First-principles data

Crystal & Symmetry & Case & Functional & V/N [Å³/atom] & measured \\
\hline
Cd4SSe2Te & Pm & -1% biaxial strain in the (001) plane & GGA-PBEsol & 28.5 & - \\
calcite CaCO₃ & R3̄c & -0.8% biaxial strain in the (0001) plane & PET-OMat-S (machine-learned potential) & 12.6 & unstrained CaCO3 (R-3c): volume = 12.27 Å³/atom (diffraction) \\